DFT results

Li4Na2HgPb in P4/mmm, +1.6% biaxial strain in the (001) plane, other dimensions held by GGA-PBEsol => average nearest-neighbor distance 3.018 angstrom, shortest Pb nearest-neighbour distance 3.007 angstrom, distance from Pb to its farthest first-shell neighbor 3.571 angstrom
orthorhombic WZrSi₂ in Pmmm, external pressure of 3 GPa by DFT-LDA => average volume per atom 15.2 Å³ per atom
rock-salt TaC in Fm-3m by GGA-PBEsol => average volume per atom 10.9 Å³ per atom [lab value: volume = 11.04 Å³/atom (diffraction)]
tetragonal Pb₂TiBeSr in P4/nmm, (001) in-plane biaxial strain of +1.5% by GGA-PBE => average volume per atom 25.2 Å³ per atom
half-Heusler MnIrSb, +2.4% uniaxial deformation along [001] by revPBE => average DOS within approximately ±0.2 eV of the Fermi level 0.490 states/eV per atom, mean carrier speed at the Fermi energy 4.255 10⁵ m/s, spin polarization near EF 41.63 %, maximum spin magnetic moment on a single atom 3.304 μ_B
ZrSiO4 in Pmma by PBE0@PBE => computed band gap Eg 6.67 eV [lab value: ZrSiO4 (body-centred tetragonal, I41/amd): band gap = 6.5 eV (approximate experimental value)]
BaPbZr2O6 in Pmm2 by HSE => computed band gap Eg 4.89 eV
SbNbSe4 in Cmmm, on the lattice of SbNbS4 by DFT-LDA => average nearest-neighbor distance 2.464 angstrom, avg. NN distance at the Se site (3 neighbors) 2.522 angstrom
monoclinic AuLiNa₆S₄ in C2/m by PET-MAD-S 1.6 (machine-learned potential) => E_f -1.19 eV/atom
Fe2AsSb in Amm2 by GGA-PBEsol => distance from As to its farthest first-shell neighbor 2.454 angstrom
Na2CO3 in C2/m by rSCAN => computed direct gap Eg,dir 4.518 eV
CdI2-type SnSe₂ by CHGNet 0.3.0+D3(BJ) (machine-learned potential) => average volume per atom 24.6 Å³ per atom [lab value: volume = 25.73 Å³/atom (diffraction)]